Calculated properties

DFT (PBEsol) gives a nanosheet of Ba3O4Sn (remark: doubtful) a lattice constant a of 4.678 Å.
DFT (r2SCAN) predicts that O7SSi2Sn2 (No. 8) (remark: doubtful) has a lattice constant a of 9.095 Å and a lattice constant b of 6.644 Å.
DFT (PBEsol) predicts that CuO3Sr2 (No. 71) has a lattice constant a of 3.484 Å, a lattice constant b of 3.913 Å, a lattice constant c of 12.49 Å, a density of 5.592 g/cm³ and a mean distance to the nearest neighbour of 2.119 Å. Experimentally, it has a = 12.709, b = 3.914, c = 3.499 Å (orthorhombic, linear Cu-O chains, powder X-ray diffraction, on the paper's own axes).
DFT (PBE) gives BaTi2SnS6 (P4/mmm) (at 0.5 GPa) a lattice constant a of 4.794 Å, a lattice constant c of 9.505 Å, a density of 4.136 g/cm³, a mean distance to the nearest neighbour of 2.574 Å, a shortest distance from S to its first shell of neighbours of 2.348 Å and a longest distance from S to its first shell of neighbours of 2.404 Å.
DFT (PBEsol) gives Sr2TiPbO6 (P4/mmm) (at 5 GPa) a lattice constant a of 5.666 Å, a lattice constant c of 4.042 Å, a density of 6.735 g/cm³, a mean distance to the nearest neighbour of 2.128 Å, a shortest distance from Pb to its first shell of neighbours of 2.021 Å and a longest distance from Pb to its first shell of neighbours of 2.095 Å.
DFT (PBEsol) predicts that ordered Na0.5Li2.5P (No. 156) (-1% biaxial strain in the (0001) plane) has a lattice constant a of 4.232 Å, a lattice constant c of 8.059 Å, a density of 1.590 g/cm³, a mean distance to the nearest neighbour of 2.501 Å, a shortest distance from Na to its first shell of neighbours of 2.700 Å and a longest distance from Na to its first shell of neighbours of 2.938 Å.
DFT (PBE) gives ordered Hf0.25Zr0.75N (No. 65) a lattice constant a of 6.482 Å, a lattice constant b of 9.166 Å, a lattice constant c of 3.238 Å, a density of 8.773 g/cm³, a mean distance to the nearest neighbour of 2.273 Å and a shortest distance from Zr to its first shell of neighbours of 2.291 Å.
DFT (PBEsol) gives O4TiW (No. 65) a lattice constant a of 6.621 Å, a lattice constant b of 6.851 Å, a lattice constant c of 2.835 Å, a density of 7.637 g/cm³, a mean distance to the nearest neighbour of 1.969 Å and a shortest distance from W to its first shell of neighbours of 1.953 Å.
DFT (PBEsol) predicts that CaGa2S4 (No. 66) has a lattice constant a of 5.969 Å, a lattice constant b of 9.980 Å, a lattice constant c of 10.03 Å, a density of 3.421 g/cm³, a mean distance to the nearest neighbour of 2.368 Å and a shortest distance from Ca to its first shell of neighbours of 2.951 Å.
DFT (PBEsol) gives C2GePb (No. 115) (-1% uniaxial strain along [110]) a lattice constant a of 3.438 Å, a lattice constant c of 4.987 Å, a density of 8.562 g/cm³, a mean distance to the nearest neighbour of 2.072 Å, a shortest distance from Pb to its first shell of neighbours of 2.243 Å and a longest distance from Pb to its first shell of neighbours of 2.243 Å.
DFT (PBEsol) gives PdSi2Ti (No. 26) (+0.5% biaxial strain in the (100) plane) a lattice constant a of 3.705 Å, a lattice constant b of 4.790 Å, a lattice constant c of 6.574 Å, a density of 5.991 g/cm³, a mean distance to the nearest neighbour of 2.450 Å and a shortest distance from Pd to its first shell of neighbours of 2.441 Å.
DFT (PBE) predicts that ordered Hg0.5Zn0.5Te (No. 156) (-0.75% biaxial strain in the (0001) plane) has a lattice constant a of 4.491 Å, a lattice constant c of 7.505 Å, a density of 6.602 g/cm³, a mean distance to the nearest neighbour of 2.730 Å, a shortest distance from Te to its first shell of neighbours of 2.682 Å and a longest distance from Te to its first shell of neighbours of 2.848 Å.